Calculated properties

| Compound | Space group | Case | experiment | Method | Remark | Result |
|---|---|---|---|---|---|---|
| LiSb2 | Cmcm | +1.5% biaxial strain in the (100) plane | - | r²SCAN+D3(BJ) | - | DOS within ~0.2 eV of E_F 0.305 states/eV per atom |
| perovskite TaKO₃ | - | - | volume 12.69 Å³/atom (298 K, diffraction) | BLYP | - | cell volume per atom 13 Å3/atom |
| CdAs | P63/mmc | - | CdAs (orthorhombic, Pbca): density 6.63 g/cm³ | DFT-PBE | - | D_calc 6.713 g/cc; mean nearest-neighbour distance 2.861 angstrom; lattice parameter a 4.205 angstrom; c 6.051 angstrom; shortest Cd–X distance (X any atom) 2.861 angstrom |
| GaBP₂ | P-4m2 | cell parameters taken from InBP₂ | - | DFT-PBE | - | mean nearest-neighbour distance 2.214 angstrom; mean distance between the gallium site and the 4 closest atoms 2.426 angstrom |
| fcc Ni | - | - | saturation moment per atom 0.62 μB (fcc) | DFT-PBEsol | - | total magnetic moment per atom 0.6 μB/atom |
| Sc3In2N5 | R-3m | +1.6% biaxial strain in the (0001) plane, other dimensions held | - | DFT-PBEsol | doubtful: the differences between the cells may be largely numerical noise or rounding | conduction-band effective mass 0.38 m_0 |
| ScLaO₃ | R-3c | - | - | PW91 | doubtful | conduction-band effective mass 1.19 m_0 |
| Sb₂SeTe₂ | - | 2D form | - | HSE06@PBE | doubtful: the step to a band edge, which was taken from another method's bands, may not hold here | ionisation energy 5.8 eV |